Calculated properties

DFT-PBE run on rhombohedral CdZnS2 (space group No. 160), -1% biaxial strain in the (0001) plane finished: volume = 23 Å³/atom
PET-OMAD-S (machine-learned potential) run on wurtzite aluminum antimonide, -3% biaxial strain in the (0001) plane finished: volume = 28 Å³/atom; vs measured: unstrained AlSb (F-43m): volume 28.86 Å³/atom (diffraction)
PET-OMat-S (machine-learned potential) run on tetragonal Sn4SeSTe2 (space group No. 123) finished: volume = 30 Å³/atom
MACE-MPA-0 (machine-learned potential) run on InGaP2 (space group P3m1) finished: volume = 24 Å³/atom
DFT-PBEsol run on cubic Pd4In5Ga3 (space group No. 215) finished: volume = 20 Å³/atom
rigid-ion Morse (force field) run on BaSrZrTiO6 (space group P42/m) (remark: doubtful) finished: volume = 13 Å³/atom
DFT-PBE run on KBiZr2O6 (space group Fm-3m) finished: volume = 14 Å³/atom
MACE-MPA-0+D3(BJ) (machine-learned potential) run on rhombohedral Al2CS (space group No. 160), -1% biaxial strain in the (0001) plane finished: volume = 15 Å³/atom
PET-OMAD-S (machine-learned potential) run on tetragonal Ti2NbC2N (space group No. 107), -1.5% uniaxial strain along [100] finished: volume = 10 Å³/atom
SevenNet-0 (machine-learned potential) run on orthorhombic Cs3TaNb2O9 (space group No. 65) finished: volume = 14 Å³/atom
PET-OMat-S (machine-learned potential) run on orthorhombic TaNb3P4 (space group No. 65) finished: volume = 16 Å³/atom
DFT-PBE run on orthorhombic BiSeCl (bismuth selenochloride) (space group No. 62) finished: volume = 35 Å³/atom
rev-vdW-DF2 run on hexagonal MoReS2Se2 (space group No. 187), +1.5% biaxial strain in the (0001) plane finished: volume = 19 Å³/atom
DFT-PBE run on orthorhombic WMoO6 (space group No. 25), at 10 GPa finished: volume = 14 Å³/atom
PET-OMAD-S (machine-learned potential) run on TiTaNbN3 (space group P3m1), at 10 GPa finished: volume = 10 Å³/atom
SevenNet-l3i5 (machine-learned potential) run on tetragonal Li4CaN2 (space group No. 141), +1.2% biaxial strain in the (001) plane finished: volume = 13 Å³/atom
PET-OMat-S (machine-learned potential) run on NiCu2Ru (space group P4/mmm) finished: volume = 12 Å³/atom
vdW-DF run on rhombohedral NaCu3O2 (space group No. 166), at 2.5 GPa finished: volume = 15 Å³/atom
PET-OMat-S (machine-learned potential) run on rhombohedral TiVO3 (space group No. 148), +2% biaxial strain in the (11-20) plane finished: volume = 11 Å³/atom
DFT-r2SCAN run on CuO (space group P42/mmc), -1% uniaxial strain along [110] finished: volume = 11 Å³/atom; vs measured: unstrained CuO (C2/c): volume 10.13 Å³/atom (diffraction)
DFT-PBE run on cubic perovskite PZO, at 4 GPa finished: volume = 14 Å³/atom; vs measured: PbZrO3 (Pbam) at ambient pressure: volume 14.27 Å³/atom (100 K, diffraction)
DFT-PBEsol run on orthorhombic lanthanum manganite, -1.6% biaxial strain in the (001) plane finished: volume = 11 Å³/atom; vs measured: unstrained LaMnO3 (Pnma): volume 12.24 Å³/atom (298 K, diffraction)
rVV10 run on trigonal WMo3Se2Te6 (space group No. 156) finished: volume = 25 Å³/atom
DFT (LDA) run on rock-salt germanium monosulfide finished: volume = 19 Å³/atom; vs measured: GeS (Pnma): volume 20.54 Å³/atom (diffraction)